DFT results

* monoclinic ordered In0.2Ga0.4Al0.4P [Cm]: PBEsol average volume per atom 21.2 Å³ per atom
* triclinic Ga3In4Zn4Ge [P1]: r²SCAN average volume per atom 19.9 Å³ per atom
* monoclinic Pd6Rh2Mn [C2/m]: PBEsol (remark: not the ground state) average volume per atom 14.1 Å³ per atom
* tetragonal Ni2Si (dinickel silicide) [I4/mmm]: mBEEF average volume per atom 12.0 Å³ per atom; vs experiment: Ni2Si (P63/mmc): volume = 10.51 Å³/atom (diffraction)